DFT results

MoSi2-type Hf2Cu (space group I4/mmm), neutral Cu vacancy, 27-atom cell | DFT (LDA) | near-Fermi-level density of states (DOS, window half-width ≈ 0.4 eV): 0.571 states/eV per atom
Li2Sn5 (space group #127) | DFT-r2SCAN (remark: doubtful) | near-Fermi-level density of states (DOS, window half-width ≈ 0.4 eV): 0.314 states/eV per atom
TiCoSi (space group Pnma) | DFT-r2SCAN | near-Fermi-level density of states (DOS, window half-width ≈ 0.4 eV): 0.738 states/eV per atom
Al2Sb2TiZr (space group #22), As at the Sb position, 25% As | DFT-PBEsol | near-Fermi-level density of states (DOS, window half-width ≈ 0.4 eV): 0.468 states/eV per atom
Ag3Al3Cu4 (space group #156) | DFT-PBEsol | near-Fermi-level density of states (DOS, window half-width ≈ 0.4 eV): 0.247 states/eV per atom
GeSiTiV (space group #8) | DFT (LDA) | near-Fermi-level density of states (DOS, window half-width ≈ 0.4 eV): 0.690 states/eV per atom
IrRuSe4 (space group #14) | DFT-PBEsol (remark: doubtful) | near-Fermi-level density of states (DOS, window half-width ≈ 0.4 eV): 0.476 states/eV per atom
T2-B2SiV5, Nb at the vanadium position (14-fold site), 10% Nb | DFT-r2SCAN | near-Fermi-level density of states (DOS, window half-width ≈ 0.4 eV): 0.461 states/eV per atom
HfN4NbTi2 (space group #12), Zr at the Hf position, 25% Zr | DFT (LDA) (remark: doubtful: a reported test of magnetic order or of stability may not show what is said of it) | near-Fermi-level density of states (DOS, window half-width ≈ 0.4 eV): 0.382 states/eV per atom
N6NbTi5 (space group #164), C at the N position (site 2 of 3), 4.17% C | DFT-PBE | near-Fermi-level density of states (DOS, window half-width ≈ 0.4 eV): 0.427 states/eV per atom
WVS4 (space group P-6m2) | PBE+D3(BJ) | near-Fermi-level density of states (DOS, window half-width ≈ 0.4 eV): 0.295 states/eV per atom | electron spin polarization in an energy window around E_F: -19.39 % | largest local spin magnetic moment μ_spin: 0.694 Bohr magnetons
PtHg2GaPb2 (space group R-3m), neutral Pb vacancy, 24-atom cell | DFT-PBE | near-Fermi-level density of states (DOS, window half-width ≈ 0.4 eV): 0.426 states/eV per atom
CsCl-type RuSi, Hf at the Si position, 1 in 16 | PW91 | near-Fermi-level density of states (DOS, window half-width ≈ 0.4 eV): 0.177 states/eV per atom
Ru (space group Fm-3m) | DFT-PBEsol | near-Fermi-level density of states (DOS, window half-width ≈ 0.4 eV): 1.063 states/eV per atom | Drude plasma energy ħω_p averaged over directions: 10.70 eV | directionally averaged resistivity–mean free path product: 3.468 10⁻¹⁶ Ω m²; vs experiment: Ru (P63/mmc): product of resistivity and mean free path 5.06 10⁻¹⁶ Ω m² (film, by Fuchs' model, Fuchs-Sondheimer fit of resistivity against thickness)
B4MgSc (space group #47), neutral B self-interstitial, 24-atom cell | DFT (LDA) | near-Fermi-level density of states (DOS, window half-width ≈ 0.4 eV): 0.198 states/eV per atom
CdSnTe3 (space group #160), Sb at the Sn position, 25% Sb | r2SCAN+D3(BJ) | near-Fermi-level density of states (DOS, window half-width ≈ 0.4 eV): 0.511 states/eV per atom
diiron boride (Fe2B) (space group #140) | DFT-PBEsol | near-Fermi-level density of states (DOS, window half-width ≈ 0.4 eV): 0.865 states/eV per atom | electron spin polarization in an energy window around E_F: -6.25 % | largest local spin magnetic moment μ_spin: 1.655 Bohr magnetons; vs experiment: ordered moment 1.9 μB (tetragonal CuAl2-type, for Fe)
Cl6GaLiPd (space group #163), Ge at the Ga position, 1 in 4 | vdW-DF | near-Fermi-level density of states (DOS, window half-width ≈ 0.4 eV): 0.467 states/eV per atom
GeNi4Si3 (space group #146), Pd at the Ni position (next to 1 Ge, 6 Ni and 6 Si), 25% Pd | DFT (LDA) | near-Fermi-level density of states (DOS, window half-width ≈ 0.4 eV): 0.399 states/eV per atom
C15 Zn2Zr, neutral B in an interstitial position, 24-atom cell | DFT-r2SCAN | near-Fermi-level density of states (DOS, window half-width ≈ 0.4 eV): 0.724 states/eV per atom
Al3AuLa (space group #107) | DFT-PBEsol | near-Fermi-level density of states (DOS, window half-width ≈ 0.4 eV): 0.291 states/eV per atom
AlGa3N3P (space group #156), neutral N monovacancy (site 3 of 3), 32-atom cell | DFT-PBEsol | near-Fermi-level density of states (DOS, window half-width ≈ 0.4 eV): 0.119 states/eV per atom
Si4TiW (space group #22), neutral Si monovacancy (next to 5 Si, 3 Ti and 2 W), 36-atom cell | DFT-PBEsol | near-Fermi-level density of states (DOS, window half-width ≈ 0.4 eV): 0.335 states/eV per atom
gallium-I, under +2.4% of biaxial strain in the (100) plane | optB86b-vdW | near-Fermi-level density of states (DOS, window half-width ≈ 0.4 eV): 0.268 states/eV per atom
CoPtAl2 (space group P4/mmm), Pd substituting for Pt, 25% Pd | DFT-r2SCAN | near-Fermi-level density of states (DOS, window half-width ≈ 0.4 eV): 0.290 states/eV per atom | electron spin polarization in an energy window around E_F: 20.24 % | total magnetic moment per cell: 3.494 Bohr magnetons | largest local spin magnetic moment μ_spin: 1.014 Bohr magnetons
CdLiPd5Pt (space group #123) | DFT-PBEsol | near-Fermi-level density of states (DOS, window half-width ≈ 0.4 eV): 0.802 states/eV per atom | energy relative to the composition-weighted average of LiPt6Cd and LiPd6Cd in their P4/mmm forms: -21.85 meV atom⁻¹
Hf2N4NbZr (space group #65), neutral Nb monovacancy, 32-atom cell | DFT-r2SCAN | near-Fermi-level density of states (DOS, window half-width ≈ 0.4 eV): 0.282 states/eV per atom
SnGe (space group Pm), P substituting for Ge (next to 2 Ge and 2 Sn), 6.25% P | DFT (LDA) | near-Fermi-level density of states (DOS, window half-width ≈ 0.4 eV): 0.112 states/eV per atom
Al2C3Ta5 (space group #166), Ge at the Al position, 16.7% Ge | SCAN | near-Fermi-level density of states (DOS, window half-width ≈ 0.4 eV): 0.251 states/eV per atom
Al4AuCu (space group #66), neutral Au monovacancy, 36-atom cell | WC | near-Fermi-level density of states (DOS, window half-width ≈ 0.4 eV): 0.363 states/eV per atom
AgBi2LiO6 (space group #146) | PBEsol+D3(BJ) | near-Fermi-level density of states (DOS, window half-width ≈ 0.4 eV): 0.420 states/eV per atom
C3Pt2Si3Sn2 (space group #156) | DFT-PBEsol | near-Fermi-level density of states (DOS, window half-width ≈ 0.4 eV): 0.260 states/eV per atom